DFT results

At the r2SCAN meta-GGA level, PbLiF₃ [R3c] shows an energy of formation of -2.79 eV per atom.
At the DFT (PBE) level, tristrontium tellurate [R-3] shows a density of 4.84 g/cm³, an energy above competing phases of 9 meV/atom and a cohesive energy of 4.90 eV/atom.
At the r2SCAN meta-GGA level, CrLiTe₂ [Fd-3m] shows an energy of formation of -0.72 eV per atom.
According to r2SCAN meta-GGA, Rh₆MgP₄ [P-6m2] has a volume of 13.7 Å³ per atom. Experimentally, it has a volume of 13.69 Å³/atom (diffraction).
At the DFT (PBE) level, palladium(IV) oxide [Pnma] shows a bulk modulus of 120 GPa.
According to r2SCAN meta-GGA, CaYMn4Ge4 [P4/mmm] has a net moment of 0.00 μB per atom.
According to r2SCAN meta-GGA, Ga₃Ni₂Li₃O₈ [R-3m] has an energy of formation of -1.93 eV per atom.
According to r2SCAN meta-GGA, ZnHfN2 [R-3m] has a calculated band gap of 1.64 eV.
According to r2SCAN meta-GGA, V2O4F [C2/c] has a net moment of 0.14 μB per atom.
At the r²SCAN+U level, ScVO4 [Cmcm] shows a net moment of 0.00 μB per atom.
According to r2SCAN meta-GGA, BaLiNa₃ [I4mm] has an energy of formation of 0.04 eV per atom.
At the r²SCAN+U level, Co2F7 [P1] (remark: the magnetic order is undecided) shows a largest atomic moment of 2.93 μB, a magnetisation of 0.52 T and a lead of parallel spins over the best other order of 0.0 meV per magnetic atom.
At the r2SCAN meta-GGA level, PaSrRbO₄ [I4mm] shows a volume of 18.3 Å³ per atom.
According to r²SCAN+rVV10, Pb2PdBr6 [P21/c] has a calculated band gap of 1.68 eV.
According to HSE06 hybrid DFT, thallium hexafluorogermanate [Fm-3m] has a calculated least direct gap of 6.03 eV.
According to DFT (PBE), UYO₄ [R-3m] has a volume of 12.9 Å³ per atom.
At the G0W0@r²SCAN level, Re₃Se₄Br [P-1] (start: r²SCAN) shows a least direct gap by G0W0 from r2SCAN of 2.03 eV and an excess of the least direct gap over the band gap by G0W0 from r2SCAN of 0.21 eV.
According to r2SCAN meta-GGA, Al₃CuRh₄ [I4/mmm] has a bulk modulus of 214 GPa.
According to r2SCAN meta-GGA, Ir₆HfScB₂ [P4/mmm] has a net moment of 0.00 μB per atom.
According to DD-r²SCANH with spin-orbit coupling, Cu₂SrS₂ [C2/m] has an excess of the least direct gap over the band gap by DD-r2SCANH of 0.41 eV.
According to r2SCAN meta-GGA, InCuPdMn [F-43m] has a bulk modulus of 124 GPa.
At the r2SCAN meta-GGA level, rhabdophane-type lanthanum(III) phosphate shows a density of 3.97 g/cm³, an energy above competing phases of 36 meV/atom and a cohesive energy of 6.38 eV/atom. In the lab, LaPO4 (monazite, P21/c) shows a density of 5.08 g/cm³ (calculated from cell).
According to r²SCAN+rVV10, NaAuSe [Fddd] has an energy of formation of -0.67 eV per atom.
According to r2SCAN meta-GGA, W₂Si [I4/mcm] has a volume of 14.4 Å³ per atom.